r2SCAN+D3(BJ)-ATM predicts that As4S5 (space group P21) has a computed energy gap of 2.0 eV.

Experimentally, Mg3NSb (Pm-3m) has a smallest direct gap of 1.3 eV (film, 295 K, optical absorption onset). GW (G0W0 from PBE) predicts that cubic antiperovskite Mg3NSb (6 GPa) has a computed min. direct gap of 1.383 eV.

SCAN+rVV10 gives KYO2 (space group P63/mmc) a V/N of 16 Å³ per atom.

HSE06 predicts that Fr2CsH3 (space group I4/mmm) has a computed min. direct gap of 2.935 eV.

PBEsol gives HfZrN2 (space group No. 187) a single-crystal elastic constant C33 of 562.7 GPa, a single-crystal elastic constant C44 of 128.4 GPa, a Poisson's ratio νH in the Hill approximation of 0.250, a longitudinal wave velocity of the polycrystalline aggregate of 6.806 km s⁻¹, an isotropic aggregate VS of 3.930 km s⁻¹ and a Debye temperature from elastic constants of 574.4 K.

optB88-vdW predicts that SnGe (space group Cm) has a density of states within about 0.2 eV of the Fermi energy of 0.413 states/eV per atom and a ⟨vF⟩ of 6.049 10⁵ m/s.

As measured, unstrained MgO (Fm-3m) has a volume of 9.34 Å³/atom (296 K, diffraction). PBEsol gives h-MgO (-1.5% equibiaxial strain in (11-20)) a V/N of 11 Å³ per atom.

rev-vdW-DF2 predicts that ScIn2AlN4 (space group R3m) (+2% biaxial strain in the (0001) plane, other dimensions held) has a computed energy gap of 1.5 eV.

PBEsol predicts that rock-salt CsF (uniaxial [001] strain of +1.6%, laterally clamped) has a hole eff. mass (directional harmonic avg.) of 1.836 m₀, an E_strain of 0.760 meV per atom and an axial stress under uniaxial loading (tensile positive) of 0.710 GPa.

r2SCAN gives Ga3InN4 (space group No. 38) (+2% (001) biaxial strain, out-of-plane dimension fixed) an E_strain of 11.20 meV per atom and a mean biaxial stress (tension positive) of 7.122 GPa.

r2SCAN predicts that AlIn3As3Sb (space group No. 25) (remark: without LO-TO splitting) has a maximum zone-center phonon frequency (no LO-TO splitting) of 328 cm⁻¹.

r2SCAN predicts that AgCoV4 (space group No. 123) (lattice fixed to that of Ti4CoAg) has a density of states within about 0.2 eV of the Fermi energy of 0.968 states/eV per atom, a spin polarization near the Fermi level of 51.65 % and a largest local magnetic moment (spin contribution) of 1.702 μB.

PBEsol predicts that SrBaSeSO8 (space group No. 156) (remark: doubtful: the cell and its end members may not have kept one structure) has an energy relative to the composition-weighted average of BaSrS2O8 and BaSrSe2O8 in their P-3m1 forms of 5.069 meV per atom.

r2SCAN predicts that CuNiSc (space group No. 74) has a V/N of 14 Å³ per atom.

PET-MAD-S 1.6 (machine-learned potential) predicts that ZnFr4Sb2 (space group No. 166) has a V/N of 55 Å³ per atom.

rVV10 gives BBr3 (space group P63/m) (remark: without LO-TO splitting) a maximum zone-center phonon frequency (no LO-TO splitting) of 749 cm⁻¹.